First-principles data

[DFT (r2SCAN)] cubic magnesium fluorotitanate in Fm3̄m (remark: without LO-TO splitting): ω_max(Γ) = 681 cm-1
[r²SCAN+D4] monoclinic silver(I) tricyanomethanide in P2₁/m (remark: without LO-TO splitting): ω_max(Γ) = 2286 cm-1
[DFT (r2SCAN)] ZrV2O6Cl2 in P-3m1 (remark: without LO-TO splitting): ω_max(Γ) = 1009 cm-1
[r²SCAN+rVV10] monoclinic Sr₃As₁₄ in P2₁/c (remark: without LO-TO splitting): ω_max(Γ) = 270 cm-1
[DFT (r2SCAN)] triclinic Ra₃Ga₃NbSi₂O₁₄ in P1 (remark: without LO-TO splitting): ω_max(Γ) = 1010 cm-1
[r²SCAN+rVV10] triclinic Ti(SCN)₂Cl₂ in P1̄ (remark: without LO-TO splitting): ω_max(Γ) = 2077 cm-1
[r²SCAN+rVV10] tetragonal LiCuF₄ in I4/mcm (remark: without LO-TO splitting): ω_max(Γ) = 658 cm-1
[DFT (r2SCAN)] rhombohedral CsLi₂Re₃O₁₂ in R3̄c (remark: without LO-TO splitting): ω_max(Γ) = 1016 cm-1
[r²SCAN+rVV10] K2AgBiCl6 in R3 (remark: without LO-TO splitting): ω_max(Γ) = 272 cm-1
[DFT (r2SCAN)] Ba(N3)Cl in P21/m (remark: without LO-TO splitting): ω_max(Γ) = 2141 cm-1
[DFT (r2SCAN)] monoclinic calcium diazide in C2/c (remark: without LO-TO splitting): ω_max(Γ) = 2281 cm-1
[DFT (r2SCAN)] rhombohedral Ag₃AsBr₆ in R3̄ (remark: without LO-TO splitting): ω_max(Γ) = 160 cm-1
[r²SCAN+rVV10] orthorhombic tin(II) oxide in Pmc2₁ (remark: without LO-TO splitting): ω_max(Γ) = 558 cm-1
[r²SCAN+rVV10] monoclinic BaGeP₂S₆ in P2₁ (remark: without LO-TO splitting): ω_max(Γ) = 653 cm-1
[DFT (r2SCAN)] monoclinic CaNbO₃(OH) in P2₁ (remark: without LO-TO splitting): ω_max(Γ) = 3450 cm-1
[DFT (r2SCAN)] monoclinic BaBC₃N₃(CN) in C2/m (remark: without LO-TO splitting): ω_max(Γ) = 2272 cm-1
[r²SCAN+rVV10] trigonal bismuth tellurium iodide in P3m1 (remark: without LO-TO splitting): ω_max(Γ) = 153 cm-1 [lab value: highest zone-centre phonon = 150 cm⁻¹ (trigonal layered ambient-pressure phase, single crystal, polarised Raman spectroscopy)]
[DFT (r2SCAN)] Ca2ScNbO6 in P21/c (remark: without LO-TO splitting): ω_max(Γ) = 793 cm-1
[DFT (r2SCAN)] FeSbSe in P21/c (remark: without LO-TO splitting): ω_max(Γ) = 322 cm-1
[DFT (r2SCAN)] trigonal CaCd₂P₂ in P3̄m1 (remark: without LO-TO splitting): ω_max(Γ) = 256 cm-1
[r²SCAN+rVV10] orthorhombic sodium metaborate in Cmc2₁ (remark: without LO-TO splitting): ω_max(Γ) = 1469 cm-1
[r²SCAN+rVV10] trigonal HgCd₂S₃ in P3m1 (remark: without LO-TO splitting): ω_max(Γ) = 411 cm-1
[r²SCAN+rVV10] LiAlF4 in Cccm (remark: without LO-TO splitting): ω_max(Γ) = 699 cm-1
[r²SCAN+rVV10] trigonal LiCaYN₂ in P3m1 (remark: without LO-TO splitting): ω_max(Γ) = 551 cm-1
[r²SCAN+rVV10] monoclinic K₃NaAu₂As₂ in C2/m (remark: without LO-TO splitting): ω_max(Γ) = 273 cm-1
[DFT (r2SCAN)] orthorhombic KVOF₄ in Pna2₁ (remark: without LO-TO splitting): ω_max(Γ) = 1061 cm-1 [lab value: KVOF4 (P21/c): highest zone-centre phonon = 1019 cm⁻¹ (Raman)]
[DFT (r2SCAN)] rhombohedral strontium tellurite in R3c (remark: without LO-TO splitting): ω_max(Γ) = 731 cm-1
[DFT (r2SCAN)] Hg2WTe2O8 in P-1 (remark: without LO-TO splitting): ω_max(Γ) = 951 cm-1
[r²SCAN+rVV10] tetragonal titanium nitride fluoride in P4/nmm (remark: without LO-TO splitting): ω_max(Γ) = 686 cm-1
[DFT-PBEsol] monoclinic Ho₂MgTiO₆ in P2₁/c (remark: without LO-TO splitting): ω_max(Γ) = 716 cm-1
[DFT (r2SCAN)] rhombohedral GaSi₂As in R3m (remark: without LO-TO splitting): ω_max(Γ) = 491 cm-1
[r²SCAN+D4] AlNb(CN2)4 in P2/c (remark: without LO-TO splitting): ω_max(Γ) = 2303 cm-1